{"compound": "monoclinic Pd₂CdNa₂O₆", "space_group": "C2/m", "method": "DFT-r2SCAN", "volume [Å³ per atom]": 12}
{"compound": "triclinic Ni₅Se₄O₁₂Br₂", "space_group": "P1̄", "method": "r²SCAN+U", "volume [Å³ per atom]": 15, "observed": "volume 14.56 Å³/atom (293 K, diffraction)"}
{"compound": "tetragonal Al₄Ir₃Fe", "space_group": "I4/mmm", "method": "DFT-r2SCAN", "volume [Å³ per atom]": 13}
{"compound": "rhombohedral In₃Pt₂Li₃", "space_group": "R3m", "method": "DFT-r2SCAN", "volume [Å³ per atom]": 17}
{"compound": "Ca2NiSn2", "space_group": "Pmmn", "method": "DFT-r2SCAN", "volume [Å³ per atom]": 25}
{"compound": "monoclinic silver vanadium phosphorus oxide", "space_group": "C2/m", "method": "DFT-r2SCAN", "volume [Å³ per atom]": 12, "observed": "volume 12.33 Å³/atom (diffraction)"}
{"compound": "orthorhombic Pd₂As", "space_group": "Amm2", "method": "DFT-r2SCAN", "volume [Å³ per atom]": 16, "observed": "Pd2As (Cmc21): volume 14.98 Å³/atom (diffraction)"}
{"compound": "monoclinic MgY₅", "space_group": "Cm", "method": "DFT-r2SCAN", "volume [Å³ per atom]": 32}
{"compound": "YNb3Se6", "space_group": "P63/mcm", "method": "DFT-r2SCAN", "volume [Å³ per atom]": 23}
{"compound": "Au3In2Si", "space_group": "Cmcm", "method": "DFT-r2SCAN", "volume [Å³ per atom]": 20}
{"compound": "monoclinic SrN₂I₂", "space_group": "C2/m", "method": "r²SCAN+rVV10", "volume [Å³ per atom]": 38}
{"compound": "rhombohedral dysprosium oxide", "space_group": "R3̄c", "method": "DFT-r2SCAN", "volume [Å³ per atom]": 14, "observed": "Dy2O3 (Ia-3): volume 15.01 Å³/atom (diffraction)"}